Computed values

DD-r2SCANH gives a Ni-on-Pd substitution in half-Heusler PdZrGe (1 in 16) a calculated width of the largest electronic gap close to EF of 0.879 eV and a calculated E_LUMO − E_HOMO of 0.879 eV.
r2SCAN-L gives a neutral interstitial C atom in AlMoV4 [P4/mmm] (24-atom cell, from the pure elements) (remark: doubtful: it includes the strain energy of another functional's geometry) an E_form of 0.2 eV.
r²SCAN predicts that Fe substituting for Mo in wolframite-type MgMoO4 [P2/c] (1 in 4) has a total magnetic moment per cell of 2 μB and a largest single-site spin moment (m_max) of 1.883 μB.
HSE gives a vanadium-on-Bi substitution in rhombohedral bismuth selenide (1 in 14) a total magnetic moment per cell of 2 μB and a largest single-site spin moment (m_max) of 2.037 μB.
PET-OMAD-S (machine-learned potential) gives InAu4Sc2Mg [R-3m] a mean atomic volume of 18 Å³ per atom.
GGA-PBEsol gives the (001) surface of CoSe2 [Fd-3m] (7.2 Å film) an E_surf of 0.5 J m-2.
HSE gives PtRu(10-11) [R-3m] (4.7 Å film) a workfunction of 5.4 eV.
HSE predicts that HfTi2C2N [I4mm] has a calculated Eg of 0.0 eV.
r²SCAN gives BiAgBaSe3(010) [P2_1/m] (4.3 Å film) an E_vac − E_VBM of 4.9 eV.
HSE predicts that Mo3Nb2Si10(001) [Fmmm] (11.4 Å film) has a density of states within about 0.2 eV of the Fermi energy of 0.267 states/eV per atom.
GGA-PBEsol gives MnFe2GeN(100) [I4/mcm] (7.7 Å film) (remark: not the ground state; doubtful) an E_surf of 2.0 J m-2.
DFT-LDA gives Rb2SiAs2 [Ibam] a calculated width of the largest electronic gap close to EF of 0.791 eV and a calculated E_LUMO − E_HOMO of 0.791 eV.
HSE06+D3(BJ) predicts that a neutral interstitial O atom in ordered In0.5Ga0.5S0.5Te0.5 [P-6m2] (32-atom cell) has a calculated E_LUMO − E_HOMO of 0.065 eV.
r2SCAN-L predicts that W substituting for Ir in Cr3Ir [Pm-3n] (1 in 8) has a density of states within about 0.4 eV of the Fermi energy of 1.338 states/eV per atom.
GGA-PBEsol predicts that FrCs3CuBr3 [Amm2] has a density of 4.066 g cm⁻³, a mean nearest-neighbor separation of 3.597 Å, an a-axis lattice constant of 5.095 Å, a length of lattice vector b of 14.48 Å, a lattice constant c of 10.24 Å and an average bond length from Fr to its 6 closest atoms of 3.635 Å.
MEAM (force field) predicts that Cu3Ni [P4/mmm] has a mean atomic volume of 12 Å³ per atom.
r²SCAN predicts that a neutral Ge vacancy defect in ordered LiSn0.5Ge0.5S2 [Cm] (32-atom cell, from the pure elements) has an E_form of 3.2 eV.
r2SCAN+rVV10 gives ordered W0.5Mo0.5Se2 [R3m] a calculated width of the largest electronic gap close to EF of 1.053 eV and a calculated E_LUMO − E_HOMO of 1.053 eV. When W0.5Mo0.5Se2 (monolayer, P63/mmc) is measured, the optical gap is 1.57 eV (monolayer, 300 K, photoluminescence).
GGA-PBEsol predicts that CrNb4N5 [I4/m] has a density of states within about 0.2 eV of the Fermi energy of 0.437 states/eV per atom, a spin polarization P close to the Fermi level of 20.71 % and a largest single-site spin moment (m_max) of 2.305 μB.
SCAN gives Cd2K2STeSe [Cm] (remark: doubtful: it includes the strain energy of another functional's geometry) a ΔEf of -1.0 eV/atom.
GGA-PBEsol gives Al3ZnY4(110) [P4/mmm] (7.5 Å film) a calculated Eg of 0.0 eV.
HSE06+D3 predicts that a two-dimensional (2D) nanosheet of Al2Mg2Se3Te2 [P-3m1] (1 layer) has a calculated Eg of 2.8 eV.
HSE06+D3(BJ) gives a two-dimensional (2D) nanosheet of Pt3VS3Se5 [Cm] (2 layers) a calculated Eg of 0.6 eV.
HSE predicts that a Ru-on-Cu substitution in delafossite copper indium oxide [R-3m] (1 in 7) has a substitution energy of 2.4 eV.
AM05 predicts that ordered Ba0.25Sr0.75O [Amm2] (remark: doubtful: the cell and its end members may not have kept one structure) has an alloy formation enthalpy from the P42/mnm parent compounds BaO and SrO of 8.515 meV atom⁻¹.
r²SCAN predicts that a neutral Nb antisite on the Ti site in NbTi2Si2 [P4/mbm] (30-atom cell) has a density of states within about 0.4 eV of the Fermi energy of 0.440 states/eV per atom.
HSE gives a (100)-oriented film of In2Pd4Ca (about 12 Å thick (on the ordered crystal's own axes), with Mg for the outermost Ca) a density of states within about 0.2 eV of the Fermi energy of 0.316 states/eV per atom.
GGA-PBEsol gives a neutral interstitial H atom in PtHf3Se8 [C2/m] (36-atom cell, from the pure elements) (remark: doubtful: it includes the strain energy of another functional's geometry) an E_form of 0.7 eV.
HSE gives SnZnPSb [Cc] a calculated width of the largest electronic gap close to EF of 0.944 eV and a calculated E_LUMO − E_HOMO of 0.944 eV.
r²SCAN gives In2ZnAg2S5 [Cm] a ΔEf of -0.6 eV/atom.
r²SCAN predicts that Ti2CoIrRh2 [P2/c] has a mean atomic volume of 14 Å³ per atom.
r2SCAN+rVV10 predicts that Pd8NbTi2(100) [C2/m] (13.2 Å film) has a workfunction of 3.8 eV.